Simulation summary

Compound, Space group, System, Theory, Remark, Result, measured
InSr4, No. 14, -, r2SCAN, the magnetic order is undecided, largest atomic moment 0.20 μB; magnetisation 0.04 T; size of the spin polarisation at Fermi level 32 %, -
SnTi3NiMgO10, No. 10, -, HSE06, -, theoretical band gap 3.45 eV, -
CoLa5S4, No. 87, -, r2SCAN, -, net magnetic moment 0.00 μB/atom, -
Ti5Re2O14, P21/c, -, r2SCAN, -, volume 10.6 Å³/atom, -
B2 RhFe, No. 221, -, r2SCAN, -, formation energy -0.23 eV/atom, -
AgAl3, P63/mmc, (10-11) surface, r2SCAN+rVV10, -, work function 4.17 eV, -
TaSe2, No. 51, -, r2SCAN+D4, -, volume 23.3 Å³/atom, TaSe2 (P63/mmc): volume = 21.67 Å³/atom (diffraction)
Y2CsTe3, No. 164, -, r2SCAN+rVV10, -, net magnetic moment 0.00 μB/atom, -
Be2GeTe4, P-42c, (210) surface, r2SCAN+rVV10, -, surface energy 0.57 J/m2, -
SnMgLa2O6, No. 14, "element: O, temperature: 1200, vacancies: 2", "PET-MAD corrected by r2SCAN+U, by classical dynamics", -, "log10 of O's tracer diffusion coefficient (or its upper limit) at 1200 K with 2% of its sites empty, in dynamics under a potential corrected by DFT -6.86 cm²/s; log ionic conductivity of O (or its upper limit) at 1200 K with 2% of its sites empty -1.49 log₁₀ of S/cm; activation energy of O's diffusion with 2% of its sites empty, in dynamics under a potential corrected by DFT 0.64 eV", -
Ti3MnO6, No. 146, Vac_O[0] center, r2SCAN, -, change of the net moment by a vacancy 0.00 μB, -
Pd2IrSbTe2, Pnma, "(001) surface, slab: large", RPBE, -, adsorption energy of H by RPBE -0.24 eV; adsorption energy of S by RPBE 0.21 eV; adsorption energy of H less that of S by RPBE -0.45 eV, -
Sc7SrAs4S4, No. 47, -, r2SCAN, -, net magnetic moment 0.00 μB/atom, -
Ta9Na8N18, No. 12, -, r2SCAN, -, density 7.98 g/cm³; energy above competing phases 55 meV/atom; cohesive energy 5.82 eV/atom; states at Fermi level 0.29 per eV per atom, -
CaAg6O8, Fm-3m, "(111) surface, slab: large", "BEEF-vdW, on RPBE's structures", -, adsorption energy of OH by BEEF-vdW 1.06 eV; adsorption energy of OOH by BEEF-vdW 4.01 eV; adsorption energy of OH less that of OOH by BEEF-vdW -2.94 eV, -
Al3Zr2C4, No. 194, -, r2SCAN, -, elongation of the equilibrium shape 1; flatness of the equilibrium shape 1.16; mean surface energy of the equilibrium shape 2.07 J/m²; formation energy of a 5 nm particle -0.398 eV per atom, -